1. Nowotny–Juza LiZnN: r2SCAN with spin–orbit coupling r2SCAN gap with the coupling 1.04 eV; vs measured: band gap = 1.98 eV (photoacoustic spectroscopy)
2. CoGa2IrO8 (Cmmm): r2SCAN+U states at Fermi level with spin-orbit coupling 0.26 per eV per atom